mercuric telluride (HgTe) in F-43m, P = 4 GPa / PBE+D3(BJ) / volume 33 Å³ per atom [measured: HgTe (F-43m) at ambient pressure: volume = 33.70 Å³/atom (diffraction)]
NaCl-type strontium sulphide, (001) plane strained biaxially by +1.5% / PBEsol / volume 27 Å³ per atom [measured: unstrained SrS (Fm-3m): volume = 27.27 Å³/atom (diffraction)]
L12 AgPt3 / PBEsol / volume 15 Å³ per atom [measured: volume = 14.83 Å³/atom (diffraction)]
α-quartz silicon dioxide, P = 2 GPa / non-SCC DFTB (tight binding) / volume 12 Å³ per atom [measured: SiO2 (P3121) at ambient pressure: volume = 12.56 Å³/atom (diffraction)]
Ca1 Mg2 Sb2 in P-3m1 / PBEsol / volume 28 Å³ per atom [measured: volume = 28.51 Å³/atom (diffraction)]
ZrPtGe in F-43m / SevenNet-l3i5 (machine-learned potential) / volume 20 Å³ per atom [measured: ZrPtGe (Pnma): volume = 16.91 Å³/atom (295 K, diffraction)]
Al2 Cu1 Pt1 in P2/m / PET-OMAD-S (machine-learned potential) / volume 14 Å³ per atom
Al1 B1 N2 in R3m, +0.5% [0001] uniaxial strain / PET-OMAD-S (machine-learned potential) / volume 8 Å³ per atom
face-centered cubic iridium, +2.4% [001] uniaxial strain / PBEsol / volume 14 Å³ per atom [measured: unstrained Ir (Fm-3m): volume = 14.15 Å³/atom (diffraction)]
ZrNb2C3 in P-3m1 / PBE / volume 12 Å³ per atom
δ-TiCu / PBEsol / volume 14 Å³ per atom [measured: volume = 14.08 Å³/atom (diffraction)]
gray tin (tin), (001) plane strained biaxially by +4.5% / PBEsol / volume 36 Å³ per atom [measured: unstrained Sn (Fd-3m): volume = 34.19 Å³/atom (diffraction)]